Computed values

calcite-type iron(III) borate
functional: rev-vdW-DF2
unit-cell edge length a: 4.641 Å
unit-cell parameter c: 14.430 Å
experiment: a = 4.626, c = 14.493 Å (rhombohedral calcite structure, single crystal)

Nb5Si3 (pentaniobium trisilicide) in I4/mcm
functional: r2SCAN+D4
E_form: -0.76 eV atom⁻¹
experiment: formation enthalpy = -485.3 kJ/mol (298 K)

olivine-type cadmium orthogermanate in Pnma, structure from r2SCAN relaxation
functional: HISS
calculated band gap: 3.76 eV
experiment: band gap = 3.15 eV (indirect)

chalcopyrite cadmium germanium diphosphide in I-42d, structure from r2SCAN relaxation
functional: DD-RSH-CAM with spin-orbit coupling
calculated band gap: 1.70 eV
experiment: band gap = 1.8 eV